DFT results

crystal  space group  theory  result  expt.
Ti4K2O9  C2/m  r2SCAN+rVV10  calculated band gap 3.58 eV  band gap 3.54 eV (optical absorption edge)
Mg16InAl12  I-43m  PBEsol  resistivity at 300 K 16.8 μΩ cm  -